{"formula": "Cu3BiS3", "sg": "P212121", "xc": "PBE", "length of lattice vector a [Å]": 6.888, "unit-cell parameter b [Å]": 7.720, "c [Å]": 10.40, "measured": "a = 6.706 Å (300 K, powder XRD, on the paper's own axes)"}
{"formula": "cubic GaAs", "case": "(110) slab, 10.2 Å thick layer", "xc": "PBE", "E_vac − E_VBM [eV]": 4.94, "measured": "ionisation energy 5.5 eV (zinc blende, single crystal, (110) face, cleaved in UHV)"}
{"formula": "hexagonal Be3La2As4", "sg": "P-6m2, no. 187", "xc": "PBEsol", "elastic stiffness constant C33 [GPa]": 102.4, "elastic stiffness constant C44 [GPa]": 24.91}
{"formula": "trigonal AuInTe2", "sg": "P3m1, no. 156", "case": "(11-20) slab, 9.3 Å thick layer", "xc": "LDA", "remark": "doubtful: it includes the strain energy of another functional's geometry", "specific surface energy [J/m2]": 0.24}
{"formula": "monoclinic Sc2TiSiO7", "sg": "Cm, no. 8", "case": "(010) slab, 4.3 Å thick layer", "xc": "LDA", "E_vac − E_VBM [eV]": 5.64}
{"formula": "rock-salt YP", "xc": "PBE", "length of lattice vector a [Å]": 5.668, "density ρ [g/cm3]": 4.374, "avg. NN distance r_NN [Å]": 2.834, "mean separation ⟨d⟩ between phosphorus and its 6 closest neighbors [Å]": 2.834, "measured": "a = 5.661 Å (X-ray diffraction), density 4.32 g/cm³ (X-ray)"}
{"formula": "TlAs", "case": "(110) surface slab, film thickness ~9 Å", "xc": "PBE+D3(BJ)", "electron affinity χ [eV]": 4.39}
{"formula": "trigonal Si2CGe", "sg": "P3m1, no. 156", "xc": "r²SCAN+SOC", "density of states within about 0.4 eV of the Fermi energy [states/eV per atom]": 0.159}
{"formula": "rhombohedral Hf3Si3N8", "sg": "R3, no. 146", "case": "Ge replacing N (next to 2 Si), 1 of 16 replaced", "xc": "LDA", "remark": "doubtful: the moment doesn't fit the electron count, so bands are partly filled on this k-mesh", "total magnetic moment per cell [μ_B]": 0.841, "largest local spin magnetic moment μ_spin [μ_B]": 0.165}
{"formula": "trigonal WMoS2Te2", "sg": "P3m1, no. 156", "case": "Se replacing S (next to 3 W), 1 of 8 replaced", "xc": "optB88-vdW", "calculated width of the largest electronic gap close to E_F [eV]": 0.557, "calculated gap between the highest occupied and lowest unoccupied levels [eV]": 0.557}
{"formula": "Hf2ZrCN2", "sg": "P-3m1", "case": "neutral N vacancy, 24-atom cell", "xc": "r2SCAN", "average outward displacement of the defect's nearest neighbors [Å]": 0.041, "largest atomic shift in the host crystal [Å]": 0.046}
{"formula": "Hf2SSe3", "sg": "Pm", "case": "Sb substituting for Se (site 1 of 3), 1 in 12", "xc": "PET-OMat-S+D3(BJ) (machine-learned potential)", "ΔE_sub [eV]": 2.63}
{"formula": "tetragonal Ni2CdO4", "sg": "I4_1/a, no. 88", "xc": "PBEsol", "net spin moment [μ_B/atom]": 0.28}
{"formula": "trigonal HgMg3S3Se", "sg": "P3m1, no. 156", "case": "(11-20) slab, 6.2 Å thick layer", "xc": "PBE", "avg. NN distance r_NN [Å]": 2.438, "separation of the film's two opposite outermost atomic planes [Å]": 4.507, "closest atom–atom distance [Å]": 2.372}
{"formula": "orthorhombic Ru2PtNi", "sg": "Pmmm, no. 47", "xc": "optB88-vdW", "density of states within about 0.2 eV of the Fermi energy [states/eV per atom]": 1.538, "avg. Fermi velocity v_F [10⁵ m/s]": 2.825}
{"formula": "Ga2AlInO6", "sg": "Cm", "xc": "PBE", "density ρ [g/cm3]": 5.401, "avg. NN distance r_NN [Å]": 1.872, "length of lattice vector a [Å]": 12.73, "unit-cell parameter b [Å]": 3.136, "c [Å]": 5.957, "lattice angle β of the conventional cell [degrees]": 102.8}
{"formula": "monoclinic TaWMo2N4", "sg": "P2/m, no. 10", "case": "neutral Ta monovacancy, 32-atom cell, μ_i = μ_i(pure element)", "xc": "PET-OMat-S (machine-learned potential)", "formation energy E_f [eV]": 1.76}
{"formula": "NiAl7", "sg": "P-6m2", "case": "(11-20) surface, 7.1 Å film", "xc": "PBE", "remark": "doubtful: it includes the strain energy of another functional's geometry", "specific surface energy [J/m2]": 1.03}
{"formula": "CrPt3Se8", "sg": "P2/m", "case": "sheet, 2 layers", "xc": "HSE06", "largest local spin magnetic moment μ_spin [μ_B]": 3.118}
{"formula": "orthorhombic InAl2SbAs2", "sg": "Imm2, no. 44", "case": "(100) slab, 4.2 Å thick layer", "xc": "LDA", "E_vac − E_VBM [eV]": 5.27}
{"formula": "cubic Mo", "sg": "Im-3m, no. 229", "xc": "LDA", "density of states within about 0.2 eV of the Fermi energy [states/eV per atom]": 0.642, "avg. Fermi velocity v_F [10⁵ m/s]": 7.763}
{"formula": "monoclinic GaAlIn2O6", "sg": "Pm, no. 6", "xc": "MACE-MPA-0 (machine-learned potential)", "ΔH_f [eV atom⁻¹]": -2.00}
{"formula": "tetragonal Zr4CuHg", "sg": "P4/mmm, no. 123", "xc": "PBE", "elastic stiffness constant C33 [GPa]": 137.1, "elastic stiffness constant C44 [GPa]": 59.36}
{"formula": "B2 ScCu", "xc": "AM05", "volume [A^3/atom]": 16.7, "measured": "volume 17.26 Å³/atom (diffraction)"}
{"formula": "argutite (GeO2)", "case": "neutral F in an interstitial position, supercell of 24 atoms", "xc": "PBE", "largest atomic shift in the host crystal [Å]": 0.774}
{"formula": "PtPdGeSi", "sg": "P21/m", "xc": "r2SCAN", "calculated E_gap [eV]": 0.00}
{"formula": "rhombohedral YCl", "sg": "R-3m, no. 166", "case": "two-dimensional structure, 3 ML", "xc": "PBE+D3(BJ)", "density of states within about 0.2 eV of the Fermi energy [states/eV per atom]": 1.596}
{"formula": "alpha-cristobalite SiO2", "sg": "P41212", "case": "neutral O vacancy, 24-atom cell", "xc": "HSE06@PBE", "calculated width of the largest electronic gap close to E_F [eV]": 7.035, "calculated gap between the highest occupied and lowest unoccupied levels [eV]": 7.035, "measured": "undoped SiO2 (P3221): optical gap 9.65 eV (low-loss EELS onset)"}
{"formula": "orthorhombic Mn2Fe3", "sg": "Fmmm, no. 69", "case": "(010) slab, 7.8 Å thick layer", "xc": "PBEsol", "net spin moment [μ_B/atom]": 1.81}
{"formula": "TlCl", "sg": "Cmcm", "case": "Se substituting for Cl, 1 in 12", "xc": "PBEsol", "calculated width of the largest electronic gap close to E_F [eV]": 1.667, "calculated gap between the highest occupied and lowest unoccupied levels [eV]": 0.000, "measured": "undoped TlCl (Pm-3m): band gap 3.2 eV (single crystal, luminescence excitation spectra)"}
{"formula": "tetragonal Ni2TlS2", "sg": "I4/mmm, no. 139", "case": "neutral Ni on the S site, supercell of 25 atoms", "xc": "PBEsol", "density of states within about 0.4 eV of the Fermi energy [states/eV per atom]": 0.895}
{"formula": "hexagonal WS2", "sg": "P6_3/mmc, no. 194", "case": "two-dimensional structure, layer number N = 1", "xc": "optB88-vdW", "electron affinity χ [eV]": 4.14, "measured": "WS2 (R3m): electron affinity 3.62 eV (film, 1 layer, inverse photoemission with UPS)"}